Simulation summary

Task: estimate the PBEsol result for FeCoNi in P2/m (-1.6% uniaxial strain along [001]).
Answer: net magnetic moment 1.65 μB/atom
Measurements on unstrained Fe0.333Co0.333Ni0.333 (alloy, Fm-3m) find a saturation moment per atom of 1.702 μB (5 K, SQUID magnetometry).

Q: What does r2SCAN give for TaNb2TiCo8 in P3m1 (ε_[0001] = +1.5%, uniaxial) (remark: doubtful)?
A: The net magnetic moment is 0.94 μB/atom.

Q: What does r2SCAN give for AuCoO3 in Cmcm?
A: The net magnetic moment is 0.00 μB/atom.

Task: estimate the r2SCAN+rVV10 result for Co3NiSiPb in P3m1 (ε_[0001] = -1%, uniaxial).
Answer: net magnetic moment 0.61 μB/atom

Task: estimate the LDA (VWN) result for CdCl2-type nickel dichloride in R-3m ((0001) in-plane biaxial strain of +1%).
Answer: net magnetic moment 0.67 μB/atom

Q: What does PBE+U give for Mn2Sb2Al2O9 in Pbam?
A: The net magnetic moment is 0.53 μB/atom.

Task: estimate the revTPSS result for Ba2FeTaO6 (barium iron tantalate) in P4/mmm (using the Ba2ScTaO6 cell parameters).
Answer: net magnetic moment 0.44 μB/atom

Q: What does PBE+U give for Cr2MoO6 in Aea2?
A: The net magnetic moment is 0.67 μB/atom.

Task: estimate the WC result for a sheet of CrTaSe4.
Answer: net magnetic moment 0.41 μB/atom

Task: estimate the PBEsol result for LiFe6Ge4 in R-3m (+1.5% biaxial strain in the (0001) plane, other dimensions held).
Answer: net magnetic moment 0.94 μB/atom

Q: What does LDA give for CoNiSi2 in Pmm2 (+1.5% [001]/[010] shear strain)?
A: The net magnetic moment is 0.00 μB/atom.

Task: estimate the PBE result for Mn3Ni9Ga4 in P4/mmm.
Answer: net magnetic moment 0.85 μB/atom

Q: What does r2SCAN give for Cs3CuF5 in P4/mbm (ε_[110] = +1.5%, uniaxial)?
A: The net magnetic moment is 0.11 μB/atom.

Q: What does PBE+U give for CaNi2SnO6 in Amm2?
A: The net magnetic moment is 0.20 μB/atom.

Task: estimate the WC result for GdAuIn in P-62m.
Answer: net magnetic moment 2.38 μB/atom

Q: What does LDA give for Mn4HgPb in P-6m2 ((10-10) in-plane biaxial strain of +1.2%)?
A: The net magnetic moment is 0.04 μB/atom.